Computed values

r2SCAN+D3(BJ) run on epsilon-indium(II) selenide (space group #187) finished: mean atomic volume = 30 Å³/atom
r2SCAN run on CaCoSi2O6 (space group C2/c) finished: mean atomic volume = 11 Å³/atom [experiment: volume = 11.09 Å³/atom (diffraction)]
GFN1-xTB (tight binding) run on zinc blende Si0.5Sn0.5 finished: mean atomic volume = 27 Å³/atom
r2SCAN+D3(BJ) run on NbMg14Ca (space group #187), biaxial ε∥ = +0.8%, (0001) plane finished: mean atomic volume = 23 Å³/atom